Calculated properties

MoNb (space group Cmmm), under biaxial strain of +3% in the (100) plane by r2SCAN meta-GGA → lattice constant a 3.154 Å, lattice constant b 4.733 Å, lattice constant c 4.640 Å, density 9.056 g/cm³, mean distance to the nearest neighbour 2.805 Å, shortest distance from Mo to its first shell of neighbours 2.805 Å
In₃PAs₂ (space group I4̄m2), under biaxial strain of -1.5% in the (001) plane by HSE06 hybrid DFT → computed band gap 0.8 eV; vs observed: unstrained In3PAs2 (alloy, F-43m): band gap = 0.7 eV (0 K, transmission edge and photoluminescence)